NbCoGe (F-43m), neutral Ge vacancy, 48-atom cell
functional: r²SCAN
total magnetic moment per cell: 2 Bohr magnetons
maximum local spin moment: 0.130 Bohr magnetons

Y2Au2Pb (P42/mnm)
functional: PET-OMat-S (machine-learned potential)
c44: 30.83 GPa
Poisson's ratio (Hill): 0.332
longitudinal sound velocity v_l (polycrystalline): 3.129 km/s
transverse acoustic velocity v_T in polycrystalline form: 1.569 km/s
Debye temperature from elastic constants: 180.7 K

Hg₂AlGa₃Se₄Te₄ (C2)
functional: r²SCAN
mean atomic volume: 30 Å3/atom

TaMnNi₅Rh (Pmmm)
functional: BEEF-vdW
mean atomic volume: 13 Å3/atom

PdSeI2 (P-1), (110) surface, 10.7 Å film
functional: GGA-PBEsol
specific surface energy: 0.1 J/m^2

fluorite-type nickel disilicide (311), thickness t = 9.8 Å
functional: r2SCAN+rVV10
specific surface energy: 1.7 J/m^2

Rh4Pt5Zn (P4/mmm), (110) surface, 5.8 Å film
functional: r2SCAN+SOC
density of electronic states g(E) within roughly 0.2 eV on either side of the Fermi level: 1.370 states/eV per atom

gallium monosulfide (GaS) (R3̄m), substitutional W impurity at the Ga site, 1 of 14 replaced
functional: r2SCAN+D3(BJ)
computed max. energy gap near E_F: 0.590 eV
computed HOMO-LUMO energy gap ΔE_HL: 0.000 eV
experiment: GaS (3-layer polytype, R-3m): band gap 2.55 eV (film, room-temperature photoluminescence)